formula  space group  functional  remark  calculated bandgap energy [eV]  observed
Cl$_{6}$CrCsMg  P312, No. 149  HSE06  -  4.18  -
Bi$_{2}$PbSe$_{4}$  R$\bar{3}$m, No. 166  HSE06  -  0.90  band gap = 0.32 eV
HgSnBrCl  Pm  HSE06  -  1.62  -
Ni$_{17}$S$_{18}$  R$\bar{3}$m, No. 166  HSE06  -  0.00  -
HfMgO$_{4}$Zn  Imma, No. 74  HSE06  -  5.07  -
KS$_{2}$Y  R$\bar{3}$m, No. 166  HSE06  -  3.28  KS2Y (R-3m): band gap = 4.01 eV (doped, band edge in photoluminescence excitation)
Ag$_{2}$FeZr$_{6}$  P$\bar{6}$2m, No. 189  r2SCAN  -  0.00  -
γ-H$_{4}$IN  -  HSE06  -  4.70  -
Cs$_{3}$LaN$_{18}$  P$\bar{1}$, No. 2  HSE06  -  5.04  -
C14H11ErN2O11  P-1  HSE06  4f levels left out  3.83  -
Br$_{5}$CaCuK$_{2}$  Cmc2$_{1}$, No. 36  HSE06  -  3.83  -
Na3Tl3HgCl8  R-3m  HSE06  -  3.56  -